First-principles data

| formula | symmetry | functional | volume [Å³/atom] | expt. |
|---|---|---|---|---|
| monoclinic Ir<sub>5</sub>Nb | P2/m | PBEsol | 14.5 | - |
| tetragonal Ag<sub>3</sub>LiSc<sub>4</sub>Se<sub>8</sub> | I-4 | PBEsol | 20.8 | - |
| TiTa2Si5Ge | C2 | r2SCAN | 14.5 | - |
| triclinic C<sub>3</sub>Ta<sub>2</sub>V<sub>2</sub> | P-1 | SevenNet-l3i5 (machine-learned potential) | 11.3 | - |
| orthorhombic BiLaTe | Pnma | PBEsol | 31.7 | - |
| Ca2CdSi | Fm-3m | PET-OMat-S (machine-learned potential) | 25.5 | - |
| cubic Ga<sub>6</sub>La<sub>2</sub>Ni | Fm-3m | PET-OMat-S (machine-learned potential) | 20.0 | - |
| hexagonal Ta | P6<sub>3</sub>/mmc | r2SCAN+D3(BJ)+SOC | 18.3 | Ta (P-421m): volume 18.41 Å³/atom (diffraction) |
| YSeF | P4/nmm | SevenNet-0 (machine-learned potential) | 18.0 | YSeF (Pnma): volume 21.28 Å³/atom (diffraction) |
| orthorhombic Cu<sub>3</sub>La<sub>2</sub>Ni<sub>4</sub>Pd<sub>3</sub> | Cmmm | r2SCAN | 15.8 | - |
| orthorhombic Ni<sub>5</sub>Ru<sub>3</sub> | Amm2 | PBEsol | 11.5 | - |
| tetragonal La<sub>5</sub>PtZn<sub>4</sub> | P4/mmm | PET-OMat-S (machine-learned potential) | 26.3 | - |
| tetragonal Ba<sub>2</sub>O<sub>3</sub>SSr<sub>2</sub> | I4/mmm | HSE06 | 22.7 | - |
| Hf2MoC2N | Imm2 | TM | 11.4 | - |
| orthorhombic LiO<sub>3</sub>Ru | Pnma | r2SCAN | 9.4 | - |
| rhombohedral BaGa<sub>2</sub>O<sub>7</sub>Sb<sub>2</sub> | R32 | r2SCAN | 18.1 | - |